Simulation summary

| Crystal | Space group | Case | Theory | Result | experiment |
|---|---|---|---|---|---|
| ZrSiC2 | R3m | Nb substituting for Zr, 1 in 7 | GGA-PBEsol | a 3.271 Å; cell parameter along the c axis 16.84 Å; average distance from the dopant site to its 4 nearest neighbors 2.046 Å; atomic volume change ΔΩ/Ω<sub>0</sub> -1.201 % | - |
| Ge2Si | C2/m | - | GGA-PBEsol | a 13.12 Å; b-axis lattice constant 3.963 Å; cell parameter along the c axis 5.594 Å; angle β between the conventional lattice vectors a and c 115.2 ° | - |
| Ga1 In3 S1 Se3 | P3m1, trigonal | biaxially strained by -1.5% in the ordered crystal's own (0001) plane | PBE+D3(BJ) | a 3.867 Å; cell parameter along the c axis 16.68 Å | - |
| Mo1 Re3 S4 Te4 | R3m, rhombohedral | substitutional aluminum impurity at the molybdenum site (Al<sub>Mo</sub>), site fraction 1/4 | r²SCAN | a 7.104 Å; cell parameter along the c axis 18.29 Å; average distance from the dopant site to its 3 nearest neighbors 2.392 Å; atomic volume change ΔΩ/Ω<sub>0</sub> 1.406 % | - |
| HfZrAs3Se | Cmm2 | under +3% of biaxial strain in the (110) plane (on the ordered crystal's own axes) | LDA | a 5.201 Å; b-axis lattice constant 5.436 Å; cell parameter along the c axis 8.144 Å | - |
| Nb1 Si4 Ti1 | F222, orthorhombic | substitutional zinc impurity at the silicon site (Zn<sub>Si</sub>) (14-fold site), dopant: Zn, 6.25% | GGA-PBEsol | a 4.812 Å; b-axis lattice constant 8.244 Å; cell parameter along the c axis 8.591 Å; average distance from the dopant site to its 14 nearest neighbors 2.828 Å; atomic volume change ΔΩ/Ω<sub>0</sub> 0.702 % | - |
| Cr1 Si4 W1 | C2/m, monoclinic | - | GGA-PBEsol | a 8.279 Å; b-axis lattice constant 3.140 Å; cell parameter along the c axis 6.255 Å | - |
| AgO | I41/a | - | GGA-PBEsol | a 6.754 Å; cell parameter along the c axis 9.234 Å | a = 6.833, c = 9.122 Å (tetragonal, neutron powder diffraction) |
| A15 Mo3Os | Pm-3n | - | r²SCAN | a 4.969 Å | a = 4.973 Å (A15) |
| Tl6TeO6 | R-3 | - | GGA-PBE | a 9.723 Å; cell parameter along the c axis 11.20 Å; calculated density 7.873 g/cc; mean nearest-neighbour distance 2.177 Å; minimum distance between any two atoms 1.976 Å | - |
| willemite-II Si<sub>3</sub>N<sub>4</sub> | - | substitutional carbon impurity at the nitrogen site (C<sub>N</sub>), dopant: C, 12.5% | GGA-PBEsol | a 6.524 Å; average distance from the dopant site to its 3 nearest neighbors 1.821 Å; atomic volume change ΔΩ/Ω<sub>0</sub> 2.236 % | - |
| C1 Ge1 Si4 | P3m1, trigonal | - | r²SCAN | a 3.629 Å; cell parameter along the c axis 9.008 Å | - |
| Al1 As1 In1 Sb1 | Pm, monoclinic | - | r²SCAN | a 7.504 Å; b-axis lattice constant 4.329 Å; cell parameter along the c axis 7.516 Å | - |
| C5 Nb2 Si3 | Imm2, orthorhombic | substitutional boron impurity at the carbon site (B<sub>C</sub>) (site 3 of 3), dopant: B, 10% | r²SCAN | a 3.170 Å; b-axis lattice constant 16.36 Å; cell parameter along the c axis 4.657 Å; average distance from the dopant site to its 4 nearest neighbors 2.088 Å; atomic volume change ΔΩ/Ω<sub>0</sub> 1.641 % | - |
| ordered PtS<sub>0.25</sub>Se<sub>1.75</sub> | - | substitutional antimony impurity at the platinum site (Sb<sub>Pt</sub>) (site 1 of 3) in a sheet, site fraction 1/8 | GGA-PBE | a 6.462 Å; b-axis lattice constant 7.472 Å; distance between the outermost atomic planes 2.927 Å; average distance from the dopant site to its 6 nearest neighbors 2.744 Å; relative change in area per atom 0.473 % | - |
| Ge1 N4 Si2 | Imma, orthorhombic | substitutional carbon impurity at the nitrogen site (C<sub>N</sub>) (next to 1 Ge and 3 Si), dopant: C, 6.25% | GGA-PBEsol | a 5.582 Å; b-axis lattice constant 5.647 Å; cell parameter along the c axis 7.945 Å; average distance from the dopant site to its 4 nearest neighbors 1.938 Å; atomic volume change ΔΩ/Ω<sub>0</sub> 1.102 % | - |
| Cu2 Te2 Tl1 | I4/mmm, tetragonal | substitutional cadmium impurity at the copper site (Cd<sub>Cu</sub>), site fraction 1/10 | r²SCAN | a 4.085 Å; cell parameter along the c axis 15.45 Å; average distance from the dopant site to its 8 nearest neighbors 2.895 Å; atomic volume change ΔΩ/Ω<sub>0</sub> 3.230 % | - |
| B4 Cd1 Sn1 | Pmmm, orthorhombic | substitutional lithium impurity at the cadmium site (Li<sub>Cd</sub>), site fraction 1/4 | r²SCAN | a 3.108 Å; b-axis lattice constant 4.166 Å; cell parameter along the c axis 5.359 Å; average distance from the dopant site to its 12 nearest neighbors 2.670 Å; atomic volume change ΔΩ/Ω<sub>0</sub> -2.723 % | - |
| Co1 Fe2 | R32, rhombohedral | - | GGA-PBEsol | a 4.198 Å; cell parameter along the c axis 11.56 Å | - |
| C1 Mo1 W1 | P2<sub>1</sub>2<sub>1</sub>2, orthorhombic | substitutional phosphorus impurity at the carbon site (P<sub>C</sub>) (next to 2 Mo and 4 W), dopant: P, 12.5% | r²SCAN | a 4.762 Å; b-axis lattice constant 5.321 Å; cell parameter along the c axis 6.098 Å; average distance from the dopant site to its 6 nearest neighbors 2.309 Å; atomic volume change ΔΩ/Ω<sub>0</sub> 3.624 % | - |
| LaRu3Si2 | P6/mmm | - | GGA-PBEsol | a 5.639 Å; cell parameter along the c axis 3.559 Å | a = 5.676, c = 3.558 Å (powder XRD at room temperature) |
| ZrN | I4/mmm | under -3% of biaxial strain in the (001) plane | GGA-PBE | a 3.153 Å; cell parameter along the c axis 4.657 Å | - |
| WGeSi | I4mm | In substituting for Ge, 1 in 9 | GGA-PBEsol | a 3.268 Å; cell parameter along the c axis 8.094 Å; average distance from the dopant site to its 10 nearest neighbors 2.732 Å; atomic volume change ΔΩ/Ω<sub>0</sub> 1.650 % | - |
| MgHgS2 | R3m | - | GGA-PBE | a 4.146 Å; cell parameter along the c axis 20.10 Å; calculated density 4.812 g/cc; mean nearest-neighbour distance 2.501 Å; minimum distance between any two atoms 2.468 Å | - |